Computed values

Task: estimate the GLLB-SC result for a sheet of orthorhombic GeS (Pnma) (1 layer).
Answer: theoretical smallest direct gap 3.056 eV
In experiments on bulk GeS (Pnma), the smallest direct gap is 1.59 eV (single crystal, 295 K, photoreflectance).

Q: What does HSE06 give for ordered SnS1.5Se0.5 (Pm, no. 6)?
A: The theoretical E_gap is 1.4 eV.

Task: estimate the PBE0+D3(BJ)-ATM result for the (110) surface of rutile TiO2 (P42/mnm) (16.2 Å film).
Answer: E_vac − E_CBM 4.8 eV
Experimentally, TiO2 (rutile, P42/mnm) has an electron affinity of 4 eV (single crystal, derived from Au barrier height, assuming effective mass 9 m0, Au Schottky barrier).

Task: estimate the r2SCAN+D3(BJ)-ATM result for a neutral P vacancy (site 3 of 5) in InGa3AlP5 (R3m) (40-atom cell, from the pure elements) (remark: doubtful: it includes the strain energy of another functional's geometry).
Answer: E_form 4.4 eV

Task: estimate the LDA result for the (100) surface of MgZnF4 (Cmmm) (9.7 Å film).
Answer: surface energy per unit area 0.7 J/m^2

Task: estimate the rVV10 result for Hf3Sc (P63/mmc, no. 194).
Answer: electronic density of states near the Fermi level (within about 0.2 eV) 0.737 states/eV per atom

Q: What does PBEsol give for cotunnite-type strontium hydride (001) (Pnma, no. 62) (t_film = 10.8 Å)?
A: The E_vac − E_CBM is 1.4 eV.

Task: estimate the r2SCAN+rVV10 result for the (110) surface of VFe (Pm-3m) (16.1 Å film) (remark: doubtful).
Answer: electronic density of states near the Fermi level (within about 0.2 eV) 0.860 states/eV per atom, near-EF spin polarization 25.37 % and maximum atom-resolved spin moment 1.993 Bohr magnetons

Task: estimate the HSE06@PBE result for the neutral O vacancy (site 1 of 6) in ordered In0.5GaAl0.5O3 (Cm, no. 8) (cell size N_atoms = 30).
Answer: theoretical largest gap near EF 3.072 eV and theoretical ε(lowest unoccupied) − ε(highest occupied) 3.072 eV

Q: What does r2SCAN+D3(BJ) give for a 2D sheet of B4N3P (R-3m, no. 166) (number of layers: 5) (remark: doubtful)?
A: The E_vac − E_CBM is 2.9 eV.

Q: What does PBEsol give for Al6N5P (P3m1, no. 156)?
A: The electronic density of states near the Fermi level (within about 0.4 eV) is 0.079 states/eV per atom.

Q: What does r2SCAN+D3(BJ)-ATM give for ordered Sc0.5Al0.5N (110) (P4/mmm, no. 123) (t_film = 15.0 Å)?
A: The valence band maximum below the vacuum level is 3.7 eV.

Q: What does PBE give for a neutral interstitial N atom in dinickel boride (Ni2B) (I4/mcm, no. 140) (cell size N_atoms = 24)?
A: The electronic density of states near the Fermi level (within about 0.4 eV) is 0.544 states/eV per atom.

Task: estimate the PBE result for an Au atom occupying a Pt lattice site in Pt2Sr (Fd-3m, no. 227) (1/16 substitution).
Answer: unit-cell edge length a 7.902 Å, ⟨dNN⟩ (dopant site, 6-fold coordination) 2.824 Å and atomic volume change ΔΩ/Ω0 0.834 %

Q: What does rSCAN give for a sheet of Mo2SeS3 (remark: doubtful)?
A: The E_vac − E_CBM is 3.9 eV.

Q: What does rev-vdW-DF2 give for an As atom occupying a Te lattice site (site 4 of 4) in GeSc4Te7 (P-3m1, no. 164) (1/21 substitution)?
A: The theoretical largest gap near EF is 0.279 eV and the theoretical ε(lowest unoccupied) − ε(highest occupied) is 0.000 eV.

Q: What does PW91 give for ordered Cd0.5Zn0.5Te (110) (I-42d, no. 122) (t_film = 6.7 Å)?
A: The valence band maximum below the vacuum level is 5.3 eV.

Task: estimate the PET-OMAD-S+D3(BJ) (machine-learned potential) result for a 2D sheet of β-vanadium pentoxide (number of layers: 2).
Answer: cleavage energy 0.5 J/m^2

Task: estimate the PBEsol result for a 2D sheet of ordered Al0.75Ga0.25N.
Answer: E_vac − E_CBM 2.5 eV

Q: What does LDA give for a (001) film of HfZrO4 (about 8 Å thick ({101} on the underlying tetragonal axes), with S for the outermost O)?
A: The valence band maximum below the vacuum level is 7.1 eV.

Q: What does PBEsol give for Ga2NP (P3m1) (under -4.5% of biaxial strain in the (0001) plane)?
A: The electronic density of states near the Fermi level (within about 0.4 eV) is 0.102 states/eV per atom.

Task: estimate the r²SCAN result for the (001) surface of Co2GeSi (P21) (13.5 Å film).
Answer: work function Φ 4.6 eV

Task: estimate the PBEsol result for a Bi atom occupying a Sn lattice site in HfS8Sn3 (R-3m, no. 166) (1/6 substitution) (remark: doubtful: it includes the strain energy of another functional's geometry).
Answer: energy of substitution 1.1 eV

Q: What does PBE0@PBE give for AlBN2 (100) (Pmn21, no. 31) (t_film = 12.7 Å)?
A: The theoretical E_gap is 4.7 eV.